{"formula": "B1 strontium telluride", "case": "+1.6% biaxial strain parallel to (001)", "xc": "MACE-MPA-0 (machine-learned potential)", "volume [Å3/atom]": 38.9}
{"formula": "orthorhombic SrCaPI", "sg": "Pmm2", "xc": "DFT (PBEsol)", "volume [Å3/atom]": 41.3}
{"formula": "trigonal Li2Ba2Mg2O5", "sg": "P-3m1", "xc": "DFT (PBE)", "volume [Å3/atom]": 13.5}
{"formula": "orthorhombic GeSi2O6", "sg": "C222", "xc": "DFT (r2SCAN)", "volume [Å3/atom]": 14.5}
{"formula": "cubic zinc sulphide", "case": "at a pressure of 2 GPa", "xc": "DFT (r2SCAN)", "volume [Å3/atom]": 19.0, "observed": "ZnS (F-43m) at ambient pressure: volume 20.51 Å³/atom (diffraction)"}
{"formula": "CuPt-type Ga2AsSb", "xc": "DFT (PBE)", "volume [Å3/atom]": 27.2}
{"formula": "monoclinic Pt4Ni4Ge3Si5", "sg": "Pm", "case": "+2.4% uniaxial deformation along [010]", "xc": "PET-OMat-S (machine-learned potential)", "volume [Å3/atom]": 14.4}
{"formula": "trigonal Sn2GePb", "sg": "P3m1", "case": "-2% uniaxial deformation along [0001]", "xc": "SCAN", "volume [Å3/atom]": 32.9}
{"formula": "trigonal K2AgBr3", "sg": "P-3m1", "xc": "DFT (PBEsol)", "volume [Å3/atom]": 30.1}
{"formula": "tetragonal Ca4CI4", "sg": "I4/mmm", "case": "at a pressure of 1.5 GPa", "xc": "DFT (PBE)", "volume [Å3/atom]": 28.9}
{"formula": "rhombohedral Nb2Si3C5", "sg": "R3m", "case": "at a pressure of 6 GPa", "xc": "PET-MAD-S 1.6 (machine-learned potential)", "volume [Å3/atom]": 11.5}
{"formula": "3R-molybdenum diselenide", "xc": "rev-vdW-DF2", "volume [Å3/atom]": 20.5}